Computed values

Formula, Symmetry, Case, Functional, Volume [Å³ per atom], lab value
high quartz (silica), -, +1.5% (0001) biaxial strain, PBE, 14.2, unstrained SiO2 (P6222): volume 13.23 Å³/atom (diffraction)
GaAl2As3, P3m1, +0.8% uniaxial strain along [1-100], LDA, 22.5, -
SiGe, P-6m2, -, LDA, 20.6, -
B1 hafnium nitride, -, -, PBE, 11.7, volume 11.53 Å³/atom (diffraction)
anatase-type zirconium dioxide, "I41/amd, No. 141", -, PBE, 14.6, ZrO2 (P21/c): volume 11.70 Å³/atom (diffraction)
Hf3TiO8, P-43m, -, SevenNet-l3i5 (machine-learned potential), 10.9, -
In3GaSe4, P3m1, +1% biaxial strain in the (0001) plane, rev-vdW-DF2, 29.1, -
ordered Hg0.75Zn0.25Te, "P-4m2, No. 115", +2.4% (001) biaxial strain, LDA, 32.3, -
InAl2P3, P3m1, -, MACE-MPA-0 (machine-learned potential), 22.5, -
trigonal lithium hexafluorozirconate, -, -, PBEsol, 11.0, volume 11.09 Å³/atom (diffraction)
WHfO4, "P21, No. 4", uniaxial strain ∥ [100]: +1.2%, r2SCAN, 10.9, -
TaNbV2O10, P4, +2.4% uniaxial strain along [001], SevenNet-0 (machine-learned potential), 14.2, -
orthorhombic lanthanum tantalate, -, -, PET-MAD-S 1.6+D3(BJ) (machine-learned potential), 13.5, volume 13.61 Å³/atom (diffraction)
AlGaNSb, "P3m1, No. 156", -, PBE, 18.8, -
FeB-type titanium monosilicide, "Pnma, No. 62", uniaxial strain ∥ [001]: +1%, MACE-MPA-0 (machine-learned potential), 14.8, -
Chevrel-phase Mo6NaSe8, -, +3% (10-10) biaxial strain, MACE-MPA-0 (machine-learned potential), 22.3, "unstrained Mo6NaSe8 (R-3): volume 20.66 Å³/atom (300 K, diffraction)"
GST124 (GeSb2Te4), "R3m, No. 160", -, rev-vdW-DF2, 31.2, -
In4Pt, "Im-3m, No. 229", -, SevenNet-0 (machine-learned potential), 25.7, -
SnSiC2, P-4m2, -0.8% uniaxial strain along [100], PBE, 13.1, -
ordered Mo0.25W0.75S2, "Imm2, No. 44", -2% (010) biaxial strain, LDA, 16.3, -
titanium dioxide-II, "Pbcn, No. 60", -0.5% (001) biaxial strain, Buckingham (force field), 9.9, unstrained TiO2 (P42/mnm): volume 10.38 Å³/atom (diffraction)
layered lithium niobite, -, +3% (0001) biaxial strain, r2SCAN, 10.0, unstrained LiNbO2 (P63/mmc): volume 9.66 Å³/atom (diffraction)
ilmenite-type MgGeO3, R-3, -, PET-OMat-S (machine-learned potential), 10.1, volume 9.67 Å³/atom (diffraction)
Zr2PbBaO6, "P4/mmm, No. 123", -, PBE, 14.8, -